hexagonal ZnSe was studied in Stillinger-Weber (force field), where its volume equals 23 A^3/atom. When it is measured, the volume is 22.39 Å³/atom (diffraction).
ZrSiC2 (P3m1, No. 156) ((0001) biaxial strain, ε = -1.5%) was studied in DFT (PBE), where its volume equals 13 A^3/atom.
Within r2SCAN meta-GGA, body-centered cubic Nb (ε_[110] = -1%, uniaxial) is found to have a volume of 18 A^3/atom. Experiment gives unstrained Nb (Im-3m) a volume of 18.07 Å³/atom (diffraction).
Within r2SCAN meta-GGA, PtK2Br4 (P4/mmm, No. 123) ((001) biaxial strain, ε = +2%) is found to have a volume of 35 A^3/atom.
Pb2STe (R-3m) was studied in PET-MAD-S 1.6 (machine-learned potential), where its volume equals 31 A^3/atom.
Within DFT (PBEsol), WTa2CN2 (P-6m2, No. 187) is found to have a volume of 11 A^3/atom.
Within r2SCAN meta-GGA, Ta (Im-3m, No. 229) ((001) biaxial strain, ε = -0.5%) is found to have a volume of 18 A^3/atom. Experimentally, unstrained Ta (Im-3m) has a volume of 18.01 Å³/atom (diffraction).
Within DFT (PBEsol), PbAg (P4/mmm, No. 123) is found to have a volume of 23 A^3/atom.